First-principles data

monoclinic Pb$_3$Bi(PO$_4$)$_3$ in Cc | PBE0 | volume: 15.1 Å³ per atom
hexagonal BaMnO$_3$ (barium manganese trioxide) in P6$_3$mc | GGA-PBEsol (remark: of the electrons alone, at long wavelengths) | refractive index: 2.48 | birefringence: 0.883
orthorhombic Li$_2$GeO$_3$ (lithium metagermanate) in Cmc2$_1$ | PBE0 | highest phonon at Γ with LO-TO splitting: 913 cm⁻¹
Li4GeS4 in Pnma | PBE0 | volume: 18.6 Å³ per atom; vs experimental value: volume 18.59 Å³/atom (diffraction)
TiFe in Pm-3m | revPBE+D3 | longitudinal speed of sound: 7.21 km/s | transverse speed of sound: 4.03 km/s | Debye temperature: 576 K; vs experimental value: Debye temperature 529 K (CsCl type, Mossbauer lattice temperature from 78-295 K slope, bare Fe atom mass assumed, 57Fe Mossbauer recoil-free fraction)
M-type hexaferrite PbFe$_{12}$O$_{19}$ | r²SCAN | volume: 10.7 Å³ per atom; vs experimental value: volume 10.44 Å³/atom (diffraction)
hcp elemental magnesium | rev-vdW-DF2 | lattice constant a: 3.176 Å | lattice constant c: 5.216 Å; vs experimental value: a = 3.203, c = 5.196 Å (hcp)
LiSrBO3 in P21/c | GGA-PBE | lattice constant a: 6.666 Å | lattice constant b: 6.680 Å | lattice constant c: 7.880 Å | cell angle β: 123.90 degrees; vs experimental value: a = 6.476, b = 6.684 Å (diffraction, on the paper's own axes)
BeAlSiO4(OH) in P21/c | optB86b-vdW | volume: 8.8 Å³ per atom; vs experimental value: volume 8.67 Å³/atom (diffraction)
monoclinic SrCrO$_4$ (strontium chromate(VI)) in P2$_1$/c | GGA-PBEsol | volume: 14.1 Å³ per atom; vs experimental value: volume 14.26 Å³/atom (diffraction)
elpasolite caesium silver bismuth chloride | r2SCAN+rVV10 | isotropic shear modulus: 11.8 GPa | isotropic Young's modulus: 31.5 GPa | isotropic Poisson's ratio: 0.333 | elastic constant C11: 54.1 GPa | elastic constant C12: 20.2 GPa | elastic constant C13: 20.2 GPa; vs experimental value: C11 42.8 GPa (single crystal, 293 K, Brillouin light scattering), C12 21.2 GPa (single crystal, 293 K, Brillouin light scattering)
cubic C (carbon) in Fd$\bar{3}$m | r2SCAN+rVV10 | bulk modulus: 454 GPa; vs experimental value: bulk modulus 443 GPa (diamond, polycrystal, CVD diamond)
monoclinic GaTe in C2/m | r2SCAN0 | electronic permittivity: 6.98; vs experimental value: electronic permittivity 6.2
Cu3PS4 in Pmn21, on the r2SCAN structure | r2SCAN0 | calculated band gap: 3.11 eV
orthorhombic Cr$_7$C$_3$ (heptachromium tricarbide) in Pnma | LDA | lattice constant a: 4.412 Å | lattice constant b: 6.788 Å | lattice constant c: 11.859 Å; vs experimental value: a = 4.526, b = 7.01, c = 12.142 Å (diffraction, on the paper's own axes)
kamiokite (Fe$_2$Mo$_3$O$_8$), based on the r²SCAN + U crystal structure | PBEsol with its own U and V | spin moment of Fe: 3.44 μB; vs experimental value: ordered moment 4.6 μB (for Fe, 4.2 K, neutron powder diffraction)
α-ThC2 in C2/c | LDA | lattice constant a: 6.616 Å | lattice constant b: 4.199 Å | lattice constant c: 6.603 Å | cell angle β: 103.91 degrees; vs experimental value: a = 6.691, b = 4.231, c = 6.744 Å (monoclinic C2/c, powder, on the paper's own axes)
β-cadmium tellurite in Pnma, with r2SCAN cell and atomic positions | G0W0@r2SCAN | calculated band gap: 4.35 eV; vs experimental value: CdTeO3 (phase not stated): band gap 3.9 eV (direct)
B2 CoAl in Pm-3m | B3LYP | lattice constant a: 2.870 Å; vs experimental value: a = 2.86 Å (CsCl type)
monoclinic Tl$_2$BiP$_2$S$_7$ in C2/c | r²SCAN | cohesive energy: 3.30 eV per atom
cubic LaPdBi in F$\bar{4}$3m | BEEF-vdW | isotropic shear modulus: 29.1 GPa | isotropic Young's modulus: 75.9 GPa | isotropic Poisson's ratio: 0.303 | elastic constant C11: 110 GPa | elastic constant C12: 41.2 GPa | elastic constant C13: 41.2 GPa; vs experimental value: Young's modulus 83 GPa (half-Heusler, polycrystal, spark plasma sintered, PEM)
tetragonal potassium hyperoxide | revTPSS | spin moment of O: 0.30 μB
orthorhombic Th$_2$S$_3$ (dithorium trisulfide) in Pnma | revTPSS | volume: 23.0 Å³ per atom; vs experimental value: volume 23.61 Å³/atom (diffraction)
CsCl-type PdIn | GGA-PBE | lattice constant a: 3.305 Å; vs experimental value: a = 3.22 Å (CsCl type)
trigonal Sr$_3$Ga$_3$TaSi$_2$O$_{14}$ (strontium tantalum gallium silicate) in P321 | revPBE+D3 | volume: 13.4 Å³ per atom; vs experimental value: volume 13.15 Å³/atom (diffraction)
beta-gallium monosulfide | r2SCAN+D4 | bulk modulus: 35 GPa; vs experimental value: bulk modulus 37 GPa
thortveitite-type manganous pyrophosphate in C2/m | GGA-PBEsol (remark: of the electrons alone, at long wavelengths) | refractive index: 1.89 | birefringence: 0.0608; vs experimental value: refractive index 1.695 (at 589 nm)
B2 caesium chloride | HSE06 | Debye temperature: 148 K; vs experimental value: Debye temperature 166 K
zircon-type erbium vanadate | r2SCAN+rVV10 | bulk modulus: 156 GPa; vs experimental value: bulk modulus 134 GPa (single crystal, single-crystal XRD in helium)
monoclinic SrMgF$_4$ (strontium magnesium tetrafluoride) in P2$_1$ | rev-vdW-DF2 | formation energy: -3.87 eV per atom
rhombohedral NaInO$_2$ (sodium indate) in R$\bar{3}$m | r2SCAN+rVV10 | lattice constant a: 3.231 Å | lattice constant c: 16.211 Å; vs experimental value: a = 3.235, c = 16.35 Å (CsCl2I type)
C15 NbCo2 in Fd-3m | rVV10 | spin moment of Nb: 0.00 μB | spin moment of Co: 0.00 μB